DFT results

According to HSE, Rb2Sn2SbBi (space group P3m1) has a ΔEf of -0.33 eV/atom.
At the GGA-PBEsol level, MoCu3RuNi3 (space group Aem2) shows a V/N of 11.8 A^3/atom.
At the HSE level, Ba2CdF6 (space group I4/mmm) (lattice fixed to that of Ba2MgF6) shows a calculated bandgap of 5.55 eV.
At the rev-vdW-DF2 level, TaTe2 (space group P-6m2) shows a V/N of 26.7 A^3/atom. In experiments on TaTe2 (C2/m), the volume is 26.32 Å³/atom (diffraction).
According to EAM (force field), Mo4Co3Ni3 (space group P3m1) has a V/N of 13.6 A^3/atom.
At the r2SCAN+D3(BJ) level, WSeTe (space group C2/m) (C2/m ordering, 55% unlike pairs) shows a ΔEf of -0.34 eV/atom.
According to WC, Pd2CdIn5 (space group Amm2) has a density of states N(E) averaged over approximately EF ± 0.2 eV of 0.370 states/eV per atom.
At the r²SCAN level, B2 SrO shows a V/N of 15.0 A^3/atom. In experiments on SrO (Fm-3m), the volume is 17.18 Å³/atom (diffraction).
According to EV93, BaSiTe3 (space group C2/m) has an electron effective mass m* of 0.75 m₀.
At the DFT-LDA level, Hf2SnSe6 (space group C2/m) shows a calculated bandgap of 0.22 eV.
At the r²SCAN level, ordered SrMg0.25Zn0.75 (space group I41/amd) shows a V/N of 30.9 A^3/atom.
At the HSEsol level, ScVTa2O8 (space group P2) (+3% biaxial strain in the (001) plane) shows a calculated bandgap of 2.79 eV.
At the HSE level, Pt2CuZn (space group Pmmm) shows a density of states N(E) averaged over approximately EF ± 0.2 eV of 0.238 states/eV per atom and a mean magnitude of the group velocity on the Fermi surface of 11.01 10⁵ m/s.
At the r²SCAN level, Lu2SSe2 (space group Immm) (+2% axial strain in the [001] direction) shows a cell parameter a of 3.879 Å, a lattice parameter b of 5.550 Å, a unit cell dimension c of 12.26 Å, a density of 6.795 g/cm^3, an average distance from each atom to its closest neighbor of 2.745 Å and a distance from lutetium to the closest atom in its first coordination shell of 2.716 Å.
At the DD-RSH-CAM level, Cl (space group Cmce) shows a calculated bandgap of 6.58 eV.
At the optB88-vdW level, Cr3W2 (space group C2/m) (remark: doubtful: it includes the strain energy of another functional's geometry) shows a ΔEf of 0.09 eV/atom.
According to HSE, Pb4MnSe2Te3 (space group I4mm) (biaxially strained by +2.4% in the (001) plane, cell otherwise fixed) (remark: not the ground state) has a maximum local spin moment of 4.665 μB, a strain-induced change in total energy of 12.05 meV/atom and a mean in-plane stress σ∥ (positive = tensile) of 2.406 GPa.
According to PET-OMat-S (machine-learned potential), Cu5Ge (space group R32) (+1.5% axial strain in the [11-20] direction) has a V/N of 12.4 A^3/atom.
According to DFT-LDA, CuGeBi2 (space group I-42d) (remark: doubtful: it includes the strain energy of another functional's geometry) has a ΔEf of 0.39 eV/atom.
At the r²SCAN level, RbKC2 (space group P-1) shows a calculated bandgap of 3.87 eV.
According to r2SCAN-L, TaMnIr2 (space group Pmmm) (+1.5% biaxial strain in the (001) plane) (remark: not the ground state) has a net magnetic moment μ of 0.01 Bohr magnetons per atom.
According to OFR2, Ca2Ir4InGe3 (space group P-4m2) (-2.4% axial strain in the [001] direction) has a density of states N(E) averaged over approximately EF ± 0.2 eV of 0.433 states/eV per atom.
At the PET-MAD-S 1.6 (machine-learned potential) level, Ge4SOTe2 (space group Fmm2) shows a lowest optical phonon frequency at Γ (imaginary shown as negative) of 38.93 cm^-1.
At the DFT-LDA level, Mg6BiSbN (space group F-43m) shows a density of states N(E) averaged over approximately EF ± 0.2 eV of 0.400 states/eV per atom.